First-principles data

* Cs2TlAs (space group P21/m), (010) surface, 9.9 Å film: SCAN ionisation energy 2.4 eV
* Ge3Se3SnTe(11-20) slab (space group R3m), 4.0 Å thin film: HSE ionisation energy 5.2 eV
* AgBaBiS3(100) slab (space group P2_1/m), 8.2 Å thin film: r²SCAN+D3(BJ)-ATM ionisation energy 5.0 eV
* Ca2Ti3O8 (space group C2/m), (110) surface, 5.2 Å film: r²SCAN+D3(BJ) ionisation energy 6.9 eV
* MgBi2Te4 (space group R-3m), sheet, 1 layer: LDA ionisation energy 5.4 eV
* Cl6MnRbV(11-20) slab (space group P312), 6.3 Å thin film: LDA ionisation energy 5.5 eV
* BiO6ScSr2(010) slab (space group P2_1/c), 5.8 Å thin film: r²SCAN+D3(BJ)-ATM ionisation energy 5.3 eV
* CaSnO3 (space group R-3), (10-11) surface, 13.6 Å film: LDA ionisation energy 5.4 eV [observed: CaSnO3 (Pnma): ionisation energy = 8.207 eV (film, 17 nm, in situ UPS)]
* Mg2O8P2Sr(10-11) slab (space group P-3), 11.8 Å thin film: r²SCAN ionisation energy 6.7 eV
* TiTaO4 (space group P2/c), (010) surface, 5.6 Å film: r²SCAN+D3(BJ)-ATM ionisation energy 4.3 eV
* Hg3ZrSe2Br6 (space group P21/c), (001) surface, 20.3 Å film: GGA-PBEsol ionisation energy 5.9 eV
* CsAgBr2, (100) film, about 10 Å thick, with Cu for the outermost Ag: GGA-PBEsol ionisation energy 4.7 eV
* 4H-GaSe, 2D slab, 3 layers thick: HSE06@PBE ionisation energy 5.7 eV [observed: GaSe (phase not stated): ionisation energy = 5.4 eV]
* HgS(001) slab (space group P4_2/mnm), 12.5 Å thin film: HSE ionisation energy 6.2 eV [observed: HgS (phase not stated): ionisation energy = 5.9 eV (photoelectric threshold)]
* ordered Cd0.5Zn0.5S(110) slab (space group Pmn2_1), 3.4 Å thin film: GGA-PBEsol ionisation energy 5.9 eV
* C4MoSi2W(11-20) slab (space group P3m1), 4.6 Å thin film: r²SCAN ionisation energy 4.9 eV